Simulation summary

We ran HSE06@PBE on a (001) film of HfO2 (about 8 Å thick, with W for the outermost Hf) and found that its electron affinity is 2.98 eV.
When MoCo2B4 (space group Immm) is calculated with GGA-PBE, the volume is 8.2 Å³/atom. Measurements on MoCo2B4 (Immm) find a volume of 8.34 Å³/atom (diffraction).
When CaCoNiAs2 (space group I-4m2) is calculated with PET-OMat-S (machine-learned potential), the shear modulus (Hill average) is 40.91 GPa, the Young's modulus (Hill average) is 105.4 GPa, the elastic constant C11 is 172.4 GPa, the elastic constant C12 is 37.10 GPa, the elastic constant C13 is 56.53 GPa and the elastic constant C33 is 109.6 GPa.
We ran GGA-PBE on the (11-20) hexagonal MoW2N3 surface (space group P-6m2, No. 187) (7.1 Å thick) and found that its work function is 4.25 eV.
We ran LDA on tin replacing silicon (Sn_{Si}) (10-fold site) in rhombohedral NiCoSi4 (space group R-3m, No. 166) (doped with 25% tin) and found that its density of states within about 0.4 eV of the Fermi level is 0.281 states/eV per atom.
We ran GGA-PBEsol on Se substituting for As (site 1 of 5) in Ga3Al2As5 (space group R3m) (1 in 20) and found that its lattice constant a is 4.035 Å, its lattice constant c is 48.76 Å, its mean distance from the doped site to its 4 nearest neighbours is 2.562 Å and its change in volume per atom is 0.770 %.
When a neutral carbon vacancy defect (Vac_{C}) (site 1 of 4) in monoclinic GeSi4C4Sn (space group Cm, No. 8) (30-atom cell, chemical potentials of the pure elements) is calculated with SevenNet-l3i5 (machine-learned potential), the formation energy is 0.35 eV.
We ran LDA on nitrogen replacing oxygen (N_{O}) (next to 2 Ta) in tetragonal TaZrPb2O6 (space group P4/mmm, No. 123) (doped with 16.7% nitrogen) and found that its density of states within about 0.4 eV of the Fermi level is 0.003 states/eV per atom.
When Al3Ga3As4Sb2 (space group Cm) is calculated with AM05, the formation energy is -0.28 eV/atom.
We ran GGA-PBE on monoclinic Cd5PbS5Te (space group Cm, No. 8) and found that its formation energy is -0.56 eV/atom.
We ran SevenNet-0+D3(BJ) (machine-learned potential) on a neutral oxygen vacancy defect (Vac_{O}) (site 5 of 6) in trigonal ordered Mg0.5Zn0.5O (space group P3m1, No. 156) (48-atom cell, chemical potentials of the pure elements) and found that its formation energy is 6.14 eV.
When nitrogen replacing oxygen (N_{O}) (next to 2 Nb) in tetragonal NbFeBa2O6 (space group P4/mmm, No. 123) (doped with 8.33% nitrogen) is calculated with HSE06, the net spin moment of the cell is 9 μB and the largest spin moment on one atom is 4.012 μB.